DFT results

| Compound | Space group | Theory | Result | lab value |
|---|---|---|---|---|
| TaW2MoP4 | Pmm2 | PET-MAD-S 1.6 (machine-learned potential) | isotropic shear modulus μ (Hill approximation) 117.9 GPa; VRH-averaged elastic modulus E 298.9 GPa; Voigt-Reuss-Hill Poisson ratio ν_VRH 0.268 | - |
| BiSbSeSTe | #10 | PET-MAD-S 1.6+D3(BJ) (machine-learned potential) | isotropic shear modulus μ (Hill approximation) 18.16 GPa; VRH-averaged elastic modulus E 46.31 GPa; Γ-point frequency of the computational cell's topmost phonon branch 239.9 cm⁻¹; mixing energy relative to BiSbSe2Te and BiSbS2Te in the P2/m structure -1.099 meV per atom; Voigt-Reuss-Hill Poisson ratio ν_VRH 0.276 | - |
| ordered Sc0.25In0.25Ga0.5N | #6 | PET-OMat-S (machine-learned potential) | isotropic shear modulus μ (Hill approximation) 68.66 GPa; VRH-averaged elastic modulus E 177.2 GPa; mixing energy relative to InGaN2 and ScGaN2 in the Pmn21 structure 9.065 meV per atom | - |
| ordered LiZnSb0.75P0.25 | #215 | PET-MAD-S 1.6 (machine-learned potential) | isotropic shear modulus μ (Hill approximation) 34.43 GPa; VRH-averaged elastic modulus E 83.16 GPa; Γ-point frequency of the computational cell's topmost phonon branch 354.6 cm⁻¹; mixing energy relative to LiZnP and LiZnSb in the F-43m structure 27.28 meV per atom; Voigt-Reuss-Hill Poisson ratio ν_VRH 0.207; speed of sound (longitudinal, polycrystalline) 4.398 km/s | - |
| ordered PbS0.25Se0.5Te0.25 | #12 | MACE-MPA-0 (machine-learned potential) | isotropic shear modulus μ (Hill approximation) 20.85 GPa; VRH-averaged elastic modulus E 53.69 GPa; Voigt-Reuss-Hill Poisson ratio ν_VRH 0.288; speed of sound (longitudinal, polycrystalline) 3.006 km/s; polycrystalline shear wave velocity 1.641 km/s; ΘD (elastic) 174.0 K | - |
| CdInAlO4 | #160 | SevenNet-0+D3(BJ) (machine-learned potential) | isotropic shear modulus μ (Hill approximation) 31.61 GPa; VRH-averaged elastic modulus E 88.77 GPa; elastic stiffness constant C11 198.0 GPa; elastic stiffness constant C12 117.2 GPa; elastic stiffness constant C13 127.4 GPa; elastic stiffness constant C33 263.0 GPa | - |
| Bi2S3 | C2/m | SevenNet-l3i5+D3(BJ) (machine-learned potential) | isotropic shear modulus μ (Hill approximation) 18.95 GPa; VRH-averaged elastic modulus E 48.52 GPa | Bi2S3 (Pnma): Young's modulus = 41.5 GPa |
| Ga6N5P | P3m1 | PET-OMat-S (machine-learned potential) | isotropic shear modulus μ (Hill approximation) 81.93 GPa; VRH-averaged elastic modulus E 204.4 GPa; elastic stiffness constant C11 240.9 GPa; elastic stiffness constant C12 81.37 GPa; elastic stiffness constant C13 69.18 GPa; elastic stiffness constant C33 297.2 GPa | - |